[r2SCAN] Ti₂PdC (space group R3m): spectral reflectance R(λ) at 450 nm = 42 %, spectral reflectance R(λ) at 550 nm = 42 %, spectral reflectance R(λ) at 633 nm = 49 %, spectral reflectance R(λ) at 650 nm = 49 %
[r²SCAN+rVV10 shifted to the HSE06 gap] K₄ThSe₄ (space group C2/m): refractive index at 589 nm for light polarized at 29° to a = 2.05, index of refraction for b-polarized light (589 nm) = 2.14, refractive index at 589 nm at 60° to the c axis = 2.17
[r²SCAN+rVV10] K₂MnU₂Te₆ (space group C2/m): magnetization M = 0.82 μB per atom
[r2SCAN] SrAgAu₂Ga₂ (space group P3̄m1): density of states at the Fermi level = 0.34 per eV per atom
[r2SCAN] SrPtAl (space group Pbcm): density of states at the Fermi level with spin-orbit coupling = 0.41 per eV per atom
[r²SCAN+U+rVV10] FeF₂·2H₂O (space group C2/m): 2p orbital population per F atom (occupied states) = 5.7, occupied F 2p band center relative to the valence band maximum = -5.23 eV
[r²SCAN+U] Ba2MnRhO6 (space group Fm-3m): magnetisation μ0M = 0.53 T, electron spin polarisation at εF = -52 %
[r²SCAN+U] Ni₂Fe₃Cr(PO₄)₆ (space group R3): shortest P–O bond length = 1.50 angstrom, shortest Cr–O bond length = 1.83 angstrom, shortest Fe–O bond length = 1.91 angstrom, shortest Ni–O bond length = 2.09 angstrom
[r2SCAN] V2NiSi (space group P4/mmm): plasma energy = 4.09 eV, RMS Fermi velocity = 3.58 ×10⁵ m/s, product of electrical resistivity ρ and carrier mean free path λ = 11.8 ×10⁻¹⁶ Ω m², ωp,min = 2.98 eV, ωp,max = 4.55 eV, electrical resistivity times electron mean free path (ρ·λ) for transport along the best axis = 9.39 ×10⁻¹⁶ Ω m²
[r²SCAN shifted to the HSE06 gap] Mg₂Al₃TiS₈ (space group R3̄m): ordinary index no at 589 nm (E ⊥ c) = 2.33, index of refraction for c-polarized light (589 nm) = 2.42
[HSE06] Sc₃VO₆ (space group R3̄): largest sphere-integrated V moment magnitude = 1.56 μ_B
[r2SCAN] CaZrRuO6 (space group P-31c): shortest Ru–O bond length = 1.92 angstrom, shortest Zr–O bond length = 2.09 angstrom, shortest Ca–O bond length = 2.37 angstrom
[r2SCAN] RbLiSO4 (space group P21/c): 4p orbital population per Rb atom (occupied states) = 6.0, occupied Rb 4p band center relative to the valence band maximum = -8.34 eV, 3p orbital population per S atom (occupied states) = 1.2, occupied S 3p band center relative to the valence band maximum = -5.79 eV, 2p orbital population per O atom (occupied states) = 5.0, occupied O 2p band center relative to the valence band maximum = -2.46 eV
[r2SCAN] Mg₄NiGa (space group I4/mcm): PDOS(EF) of nickel 3d orbitals per eV per atom of Ni = 0.46, PDOS(EF) of gallium 4s orbitals per eV per atom of Ga = 0.083, PDOS(EF) of gallium 4p orbitals per eV per atom of Ga = 0.49
[r²SCAN+U] V3F10 (space group Pmma): 3d orbital population per V atom (occupied states) = 2.8, band center ε_3d − EF of occupied V states = -3.27 eV, 2p orbital population per F atom (occupied states) = 5.6, band center ε_2p − EF of occupied F states = -4.95 eV
[r2SCAN] SrMgAgIn₂ (space group Imm2): real part of the dielectric constant at a wavelength of 633 nm = -2.4, ε2 at 633 nm = 19
[r2SCAN] Zn2P2S6 (space group P-1): non-SOC r2SCAN band gap = 3.10 eV; vs lab value: Zn2P2S6 (C2/m): optical gap 3.3 eV (taking the gap as direct, at room temperature, from a Tauc plot of absorption, on a single crystal)
[r2SCAN] BiGaO3 (space group Pmc21): stiffness matrix element C11 = 226 GPa, stiffness matrix element C12 = 105 GPa, stiffness matrix element C13 = 86.3 GPa, stiffness matrix element C22 = 202 GPa, stiffness matrix element C23 = 39.3 GPa, stiffness matrix element C33 = 124 GPa
[HSE06] CeSc(BO₃)₂ (space group R3̄): computed direct band gap = 4.68 eV
[r2SCAN] Cu4Au3Ge (space group P4/mmm): formation energy from the elements = 0.01 eV/atom
[r²SCAN+U] VP₂O₆ (space group C2/c): avg. spin mag. moment per V (own + induced) = 3 μ_B
[r2SCAN] Sc₄CoPdCu₂ (space group R3̄m): abs(CQ) for Pd = 15.9 MHz, highest ν_NQR(Pd) = 4.77 MHz, zz component of the Cu electric-field-gradient tensor in its principal axis system = 0.36 ×10²¹ V/m², EFG asymmetry (Cu) = 0.00, abs(CQ) for Cu = 1.89 MHz, highest ν_NQR(Cu) = 0.945 MHz
[r²SCAN shifted to the HSE06 gap] PbPu(AsO4)2 (space group C2/m): refractive index in the long-wavelength limit = 1.86, high-frequency dielectric constant ε∞ = 3.45, refractive index n (λ = 589 nm) = 1.90, birefringence Δn at long wavelengths = 0.064, 589 nm birefringence = 0.066, Abbe number = 31
[r2SCAN] Rh₃IrSn₄ (space group Pm): shear elastic modulus = 51.4 GPa, tensile modulus = 137 GPa, Poisson's ratio = 0.33, D_calc = 10.7 g cm⁻³, hydrostatic bulk modulus = 126 GPa, universal anisotropic index = 1.9